scheelite-type SrMoO<sub>4</sub> (space group I4<sub>1</sub>/a) / PBE / P-wave velocity: 4.80 km s⁻¹ / transverse acoustic velocity: 2.60 km s⁻¹ / θ<sub>D</sub>: 348 K [expt.: longitudinal speed of sound = 5.106 km/s (298 K, Hill average from single-crystal elastic constants, ultrasonic pulse), transverse speed of sound = 2.712 km/s (Hill average from single-crystal elastic constants, ultrasonic pulse), Debye temperature = 373 K (calorimetric, relaxation calorimetry)]